Compound; Symmetry; System; Theory; Calculated VBM–CBM gap [eV]; measured
MoSSe; P-3m1, No. 164; ultrathin sheet, 2 monolayers; HSE06@PBE; 1.44; MoSSe (P3m1): band gap = 1.96 eV (film, 1 layer, 13 K, scanning tunnelling spectroscopy)
WC-type VN; P-6m2, No. 187; (11-20) surface plane, 5.4-Å-thick slab; DFT (PBEsol); 0.00; bulk VN (NaCl type, Fm-3m): band gap = 0 eV (a metal, no gap)
Si2As2O; Cmc21, No. 36; -; HSE06@PBE; 1.67; -
MgBi2TiO6; R-3, No. 148; -; DFT (PBEsol); 2.43; -
ZnCl2; R-3m, No. 166; ultrathin sheet, 4 monolayers; rev-vdW-DF2; 4.13; -
Y2Sc2InN5; C2/m, No. 12; (1 0 0) surface plane, 9.6-Å-thick slab; HSE06 hybrid DFT; 0.18; -
brookite (TiO2); -; (0 1 0) surface plane, 9.3-Å-thick slab; HSE06 hybrid DFT; 4.13; bulk TiO2 (brookite, Pbca): band gap = 3.2 eV (direct)
BiSbS3; R3m; -; PBE+D3(BJ); 0.39; -
ordered In0.5Ga0.5P; P3m1, No. 156; (11-20) surface plane, 8.0-Å-thick slab; PBE+D3(BJ); 1.68; bulk In0.5Ga0.5P (alloy, F-43m): band gap = 1.9 eV (298 K, direct, random alloy (disordered Ga/In))
Ga2AlInO6; R3, No. 146; -; GW (G₀W₀@PBE); 4.43; -
In2GaAlO6; Cm, No. 8; -; HSE06@PBE; 3.39; -
InGaAlN3; Cm, No. 8; -; DFT (PBEsol); 1.24; -
ordered GaSe0.5S0.5; Pmn21, No. 31; -; rSCAN; 1.83; -
ordered RbBr0.5I0.5; P4/mmm, No. 123; (1 1 0) surface plane, 10.6-Å-thick slab; HSE06@PBE; 5.02; -
CrTe; Fm-3m; -; r2SCAN+rVV10; 0.00; CrTe (B8_1 (NiAs type), P63/mmc): band gap = 0 eV (metallic, no gap)
Cs2LiGaF6; P-3m1, No. 164; -; HSE06+D3(BJ); 8.79; -
In3AlAs2PSb; Amm2, No. 38; -; HSE06 hybrid DFT; 0.72; -
Na2Mg2SbAs; Pmma, No. 51; (1 1 0) surface plane, 6.7-Å-thick slab; HSE06 hybrid DFT; 1.18; -
CoAl; -; thin (110)-oriented layer, approximately 10 Å thick; r2SCAN+rVV10; 0.00; -
TiNi2AuZn2; P4mm, No. 99; -; r2SCAN+rVV10; 0.00; -
ordered Cd0.5Zn0.5O; R3m, No. 160; (11-20) surface plane, 6.9-Å-thick slab; PBE+D3(BJ); 0.93; -
TiSnS2Se2; C2/m, No. 12; ultrathin sheet, 2 monolayers; DFT-LDA; 0.00; -
tungstenite (WS2); P63/mmc, No. 194; ultrathin sheet, 5 monolayers; DFT-LDA; 1.05; WS2 (monolayer, P63/mmc): band gap = 2.62 eV (monolayer, 77 K, scanning tunnelling spectroscopy)
GaAl2N3; Cmc21; -; HSE06 hybrid DFT; 4.75; GaAl2N3 (alloy, P63mc): band gap = 4.87 eV (film, optical transmittance and reflectance)